First-principles data

Compound; Symmetry; System; Method; Remark; Theoretical widest DOS gap near the Fermi level E_F [eV]; Theoretical HOMO-LUMO gap [eV]; experiment
ordered Cd0.5Hg0.5Se0.75Te0.25; #6; neutral Hg vacancy (next to 3 Se and 1 Te), 32-atom cell; r²SCAN; -; 0.472; 0.000; -
CdBe4S3Se2; #8; -; SCAN; -; 2.498; 2.498; -
Bi2InSbTe6; -; neutral Te vacancy (next to 1 Bi and 2 Sb) in a sheet, 20-atom cell; LAK; -; 0.379; 0.363; -
LiGe2N3; #36; -; HSE06+D3(BJ); -; 4.418; 4.418; band gap = 4.16 eV
ordered CdSe0.4Te0.6; #8; -; HSE06@PBE; -; 1.253; 1.253; CdSe0.4Te0.6 (alloy): band gap = 1.32 eV (minimum of gap versus composition)
ordered Sn0.25Ge0.5Si0.25O2; #35; neutral Ge vacancy (site 1 of 2), 24-atom cell; LDA; doubtful: the moment doesn't fit the electron count, so bands are partly filled on this k-mesh; 1.506; 0.000; -
Ba2AlTaO6; Fm-3m; Zn substituting for Al, 1 in 4; r²SCAN; -; 3.898; 0.000; -
manganese(II) sulfide (MnS); #166; Bi incorporated on the Mn sublattice, 1 in 14; PBE; -; 0.627; 0.000; -
ordered Si2.5Ge1.5C; #5; neutral antisite Ge on the Si sublattice (site 2 of 3), 30-atom cell; PW91; -; 0.600; 0.600; -
Al12P9Sb2As; #8; neutral antisite P on the Al sublattice (site 8 of 8), 24-atom cell; HSE06@PBE; -; 0.372; 0.372; -
α-cristobalite germania; #92; -; HSE06@PBE; -; 5.302; 5.302; GeO2 (rutile, P42/mnm): band gap = 4.68 eV
ordered Cd0.5Zn0.5S0.5Se0.5; #25; under +0.75% of biaxial strain in the (100) plane ({100} on the underlying tetragonal axes); revPBE+D3(BJ); -; 1.047; 1.047; Cd0.5Zn0.5S0.5Se0.5 (wurtzite, P63mc): band gap = 2.43 eV (film, 300 K, optical transmission)
ordered AlP0.5As0.5; #115; neutral antisite P on the As sublattice, 32-atom cell; HSE06@PBE; -; 1.975; 1.975; -
Al2B3N5; #8; -; HSE06; -; 4.292; 4.292; -
Sn2Ge2SSe3; R3m; -; HSE06; -; 0.489; 0.489; -
ordered In0.5GaAl0.5O3; #8; neutral O vacancy (next to 2 Ga and 1 In), 30-atom cell; PW91; -; 1.923; 1.923; -